Simulation summary

Formula, Symmetry, System, experimental value, Method, Remark, Result
LuGe₂TaO₆, Fm3̄m, -, -, DFT (r2SCAN), -, me* 0.29 mₑ
zinc blende gallium nitride, -, -, "GaN (P63mc): transverse speed of sound 4.444 km/s (single crystal, average of measured single-crystal elastic constants), Debye temperature 600 K (298 K)", PET-OMat-S (machine-learned potential), -, transverse sound velocity vt of the polycrystalline aggregate 4.233 km/s; Debye characteristic temperature from elastic data 614.3 K
cubic SrNbO₃, -, +0.8% [111] uniaxial strain, -, PET-OMAD-S (machine-learned potential), -, strain energy 0.381 meV/atom; uniaxial stress σ (positive in tension) 1.156 GPa
ordered SnS₀.₂₅Se₀.₇₅, Pm, -, -, rev-vdW-DF2, -, average volume per atom 27 Å3/atom
ordered Sn₀.₇₅Ge₀.₂₅Te₀.₇₅Se₀.₂₅, R3m, (0001) plane strained biaxially by -2%, -, DFT (r2SCAN), -, calculated band gap 0.2 eV
AsGaSe₂Te, -, sheet, -, DFT-PBEsol, doubtful, vacuum work function 5.3 eV
La₃Sb₃V₂O₁₄, P1, -, -, PBE+U, -, E_f -2.7 eV/atom
Ba₂CaTi₃O₉, Amm2, (001) plane strained biaxially by +1.5%, -, MACE-MPA-0+D3(BJ) (machine-learned potential), -, strain energy 5.831 meV/atom; mean in-plane stress σ∥ (positive = tensile) 4.807 GPa